Within r2SCAN meta-GGA, Mn3FeGe2 [Ibam, no. 72] is found to have a formation energy of -0.2 eV/atom.
Experimentally, CuZn2(AsO4)2 (P-1) has a refractive index of 1.842 (stranskiite, at 589 nm, middle principal value). Within r2SCAN+U, CuZn2(AsO4)2 [P-1, no. 2] is found to have a calculated Kane energy of the transition across the least direct gap of 0.05 eV, a calculated height of the onset of absorption above the band gap of 0.16 eV, a birefringence at 589 nm of 0.191 and a refractive index at 589 nm of 2.02.
SrGaP(010) [Cmcm, no. 63] was studied in r2SCAN meta-GGA, where its surface energy equals 0.5 J/m2.
Ca2ZnSi3(012) [Fmmm, no. 69] was studied in r2SCAN meta-GGA, where its work function equals 3.9 eV.
Sc3PS2 [Immm, no. 71] (temperature: 300) was studied in PET-OMAD, anharmonic (SCPH), on a structure that the potential relaxed and DFT didn't, where its lowest static frequency in the superlattice at 300 K by SCPH in a learned potential equals 51 cm⁻¹, its static frequency of the softest mode that doubles the cell at 300 K by SCPH in a learned potential equals 92 cm⁻¹, its anharmonicity σ, with zero-point motion, at 300 K by SCPH in a learned potential equals 0.19, its vibrational free energy at 300 K by SCPH in a learned potential equals 11.7 meV per atom, its temperature from which it is stable by SCPH in a learned potential equals 0.0 K and its anharmonicity σ, without zero-point motion, at 300 K by SCPH in a learned potential equals 0.18.
As measured, Li2O2 (P63/mmc) has an optical gap of 3.0 eV (powder, 295 K, UV/Vis diffuse reflectance). Within PBE0, Föppl-structure lithium peroxide is found to have a calculated band gap of 5.5 eV.
SrAlSiN3 [P2_1, no. 4] was studied in r2SCAN meta-GGA, where its bulk modulus equals 172 GPa.
Within Boltzmann equation in r2SCAN, with La's mass set to 300, double perovskite lanthanum magnesium titanate (temperature: 300, mass of: La, mass: 300.0) is found to have a share of the lattice thermal conductivity that is tunnelling between modes at 300 K by the Boltzmann equation in r2SCAN, with one element's mass changed of 11.53 %, a share of the heat-carrying phonons' scattering that is by four-phonon collisions at 300 K by the Boltzmann equation in r2SCAN, with one element's mass changed of 10.2 %, a free path beyond which half of the heat is carried at 300 K by the Boltzmann equation in r2SCAN, with one element's mass changed of 67.9 nm, a lattice thermal conductivity along a at 300 K by the Boltzmann equation in r2SCAN, with one element's mass changed of 4.78 W/(m K), a lattice thermal conductivity along b at 300 K by the Boltzmann equation in r2SCAN, with one element's mass changed of 3.73 W/(m K) and a lattice thermal conductivity along c at 300 K by the Boltzmann equation in r2SCAN, with one element's mass changed of 4.58 W/(m K).